[OFR2] Na6S2Se [I4/mmm, no. 139]: cell volume per atom = 23.3 Å³ per atom
[SCAN] WPt2Cu [Pmmm]: average DOS within approximately ±0.2 eV of the Fermi level = 0.605 states/eV per atom, ⟨vF⟩ = 5.083 10⁵ m/s
[GGA-PBEsol] ZnZrO3 (zinc zirconate) [R-3, no. 148]: electron band mass = 2.02 m₀
[GGA-PBEsol] Sr3PdAs4 [Immm], -1.2% biaxial strain in the (001) plane (remark: without LO-TO splitting): ω_max(Γ) = 246 1/cm
[r2SCANh+SOC] In4P2AsSb [P3m1, no. 156], (0001)-plane biaxial strain: -3%: cell volume per atom = 27.2 Å³ per atom
[rMS-RPBEl] Fe6ZnSi [P4/mmm, no. 123]: average DOS within approximately ±0.2 eV of the Fermi level = 0.654 states/eV per atom, spin polarization P close to the Fermi level = -34.20 %, largest local magnetic moment (spin contribution) = 2.511 μB
[AM05] Cu2HgSiSeTe3 [Cm, no. 8], -2.4% strain applied along the [100] axis: strain energy = 2.952 meV per atom, uniaxial stress (+ tensile, − compressive) = -1.432 GPa
[DFT-LDA] Ru3Al5 [Cmm2]: average DOS within approximately ±0.2 eV of the Fermi level = 0.308 states/eV per atom
[PBEsol+D3] Al3PAs2 [I-4m2, no. 119], (001)-plane biaxial strain: -1%: cell volume per atom = 21.6 Å³ per atom
[GGA-PBEsol] MgHf2C [R-3m, no. 166]: heat of formation = -0.52 eV/atom
[r²SCAN] SnSi7 [P3m1, no. 156], (0001)-plane biaxial strain: +1.2%: strain component in the direction normal to (0001) = -0.357 %
[HSE] ScGaAlN3 [I4mm, no. 107], +4.5% (110) biaxial strain, out-of-plane dimension fixed: calculated E_gap = 2.07 eV
[r²SCAN] SiGe [Fmmm]: maximum first-shell Si–neighbour separation r_max = 2.426 Å
[HISS] heazlewoodite (nickel subsulphide) (remark: without LO-TO splitting): ω_max(Γ) = 365 1/cm; vs measured: highest zone-centre phonon = 351 cm⁻¹ (Raman)
[HSE] γ′-Pt3Al, (001)-plane biaxial strain: -1.2% (remark: without LO-TO splitting): ω_max(Γ) = 227 1/cm
[GGA-PBEsol] Pt3Pd [I4/mmm], -1.5% biaxial strain in the (001) plane: cell volume per atom = 14.7 Å³ per atom
[r²SCAN] MgIn2Se2Te2 [P1, no. 1] (remark: without LO-TO splitting): ω_max(Γ) = 279 1/cm
[HSE] Sc4PdAg3 [P4/mmm, no. 123]: calculated E_gap = 0.00 eV
[GGA-PBEsol] Ba3STe2 [P-3m1, no. 164]: mh* (harmonic average over directions) = 0.436 m₀
[TM] Pt4Ni6LiAu [I4/mmm, no. 139], using the Pt4Pd6LiAu cell parameters: calculated E_gap = 0.00 eV
[vdW-DF3-opt1] B3N2P [I-4m2, no. 119] (remark: without LO-TO splitting): ω_max(Γ) = 1028 1/cm
[MS2] KIrSe2 [P-3m1, no. 164]: calculated minimum direct energy gap = 1.373 eV
[PET-MAD-S 1.6 (machine-learned potential)] LaPdAs2 [R-3m] (remark: doubtful: it relaxed to a cell whose proportions differ from the given one's by over 8%): frequency of the lowest Γ-point optical mode (negative values denote imaginary frequencies) = 79.10 1/cm
[HSE06+D3(BJ)] Ta2SnVS8 [Pmm2, no. 25]: heat of formation = -0.92 eV/atom